- AuIn2 [Fm-3m], +0.5% uniaxial strain along [001]: SevenNet-0 (machine-learned potential) average volume per atom 25.0 Å³ per atom; vs experiment: unstrained AuIn2 (Fm-3m): volume = 22.91 Å³/atom (diffraction)
- hexagonal SnNaAs [P6₃mc, hexagonal], in the unit cell of NaSnP: HSE06@PBE computed minimum direct band gap 1.902 eV; vs experiment: unstrained SnNaAs (P63mc): smallest direct gap = 0.76 eV (powder, diffuse reflectance)
- zircon (ZrSiO₄), under an applied pressure of 10 GPa: DFT (PBEsol) compression modulus 269 GPa; vs experiment: ZrSiO4 (zircon, I41/amd): bulk modulus = 227 GPa (single crystal, 298 K, assumed K' of 6.5; data considered anomalous, high-pressure X-ray diffraction)
- 3R-silver indium oxide, +1% isotropic strain within the (0001) plane: SCAN computed minimum direct band gap 1.473 eV; vs experiment: unstrained AgInO2 (3-layer polytype, R-3m): smallest direct gap = 3.0 eV (powder, diffuse reflectance)